{"formula": "SnGe₂S₆", "sg": "C2, #5", "xc": "HSE06@PBE", "theoretical Eg [eV]": 2.6}
{"formula": "MoAs₂", "sg": "I4/mmm, #139", "case": "(100) facet, 5.0 Å thick film", "xc": "RPBE", "theoretical Eg [eV]": 0.0, "experimental value": "bulk MoAs2 (C2/m): band gap 0 eV (a metal, no gap)"}
{"formula": "wurtzite SnC", "case": "(112̄0) facet, 7.1 Å film with H-terminated surfaces", "xc": "PBE0@PBE", "theoretical Eg [eV]": 4.3}
{"formula": "Ca₁₂N₄AsP₃", "sg": "Pm, #6", "xc": "HSE06+D3(BJ)", "theoretical Eg [eV]": 2.0}
{"formula": "InBi", "case": "(110) thin film, around 10 angstroms thick, outermost bismuth swapped out for arsenic", "xc": "r2SCAN", "theoretical Eg [eV]": 0.3}
{"formula": "VO₂(B)", "sg": "C2/m, #12", "case": "(100) facet, 17.2 Å thick film", "xc": "PBEsol", "theoretical Eg [eV]": 0.0, "experimental value": "VO2 (C2/m): band gap 0.6 eV (give or take 0.1, in a phase that strain holds, at an unstated temperature, by infrared spectroscopy and ellipsometry, on a twinned crystal)"}
{"formula": "Hf₂ZrSe₆", "sg": "C2/m, #12", "xc": "PBE+D3(BJ)", "theoretical Eg [eV]": 0.2}
{"formula": "ordered K₀.₅Na₀.₅H", "sg": "P4/mmm, #123", "case": "(110) facet, 7.7 Å thick film", "xc": "HSE06", "theoretical Eg [eV]": 3.7}
{"formula": "orthorhombic GeS", "case": "isolated sheet, 4L", "xc": "r2SCAN", "theoretical Eg [eV]": 1.7, "experimental value": "GeS (Pnma): band gap 1.6 eV (nanostructure, 60 layers, absorption edge)"}
{"formula": "D019 Zr₃Al", "case": "(0001) facet, 7.5 Å thick film", "xc": "optB86b-vdW", "theoretical Eg [eV]": 0.0, "experimental value": "bulk Zr3Al (Pm-3m): band gap 0 eV (a metal, no gap)"}
{"formula": "MgBe3O4", "sg": "Cm", "case": "(010) surface, 7.1 Å film", "xc": "HSE06@PBE", "theoretical Eg [eV]": 5.6}
{"formula": "CsCl-type IrAl", "case": "(110) facet, 8.5 Å thick film", "xc": "PBEsol", "theoretical Eg [eV]": 0.0}
{"formula": "cubic GaAs", "case": "(110) facet, 22.4 Å thick film", "xc": "PBE+D3(BJ)", "theoretical Eg [eV]": 0.5, "experimental value": "bulk GaAs (F-43m): band gap 1.5 eV (300 K)"}
{"formula": "ordered NaTa₀.₅Nb₀.₅O₃", "sg": "P4/mmm, #123", "xc": "HSE06@PBE", "theoretical Eg [eV]": 3.6}
{"formula": "CrSBr", "sg": "Pmmn, #59", "xc": "LDA", "remark": "doubtful: the gap is so narrow that the bands may be crossed or inverted", "theoretical Eg [eV]": 0.1, "experimental value": "optical gap 1.34 eV (295 K, exciton resonance from polarised reflectance)"}
{"formula": "CdHgBr4", "sg": "C2/m", "xc": "HSE06@PBE", "theoretical Eg [eV]": 2.8}
{"formula": "antifluorite Na₂Te", "xc": "HSE06@PBE", "theoretical Eg [eV]": 2.7}
{"formula": "wurtzite AlN", "case": "(101̄0) facet, 8.1 Å thick film", "xc": "HSE06@PBE", "theoretical Eg [eV]": 3.7, "experimental value": "bulk AlN (2H, P63mc): band gap 6.2 eV (direct)"}
{"formula": "GeP", "sg": "C2/m, #12", "xc": "HSE06", "theoretical Eg [eV]": 0.8, "experimental value": "band gap 0.9 eV"}
{"formula": "ordered Ti₃Ta₀.₅Nb₀.₅Si₄", "sg": "Cmmm, #65", "xc": "WC", "theoretical Eg [eV]": 0.0}
{"formula": "TiNiGa", "sg": "P6̄2m, #189", "xc": "PW91", "theoretical Eg [eV]": 0.0}
{"formula": "wurtzite ZnS", "sg": "P63mc", "case": "(10-10) surface, 6.7 Å film", "xc": "HSE06@PBE", "theoretical Eg [eV]": 3.5, "experimental value": "bulk ZnS (2H, P63mc): band gap 3.91 eV (2 K, gap at Gamma)"}
{"formula": "rutile GeO2", "sg": "P42/mnm", "xc": "PBE", "theoretical Eg [eV]": 1.6, "experimental value": "band gap 4.68 eV (rutile)"}
{"formula": "Si5C7", "sg": "P1", "xc": "HSE06", "theoretical Eg [eV]": 1.8}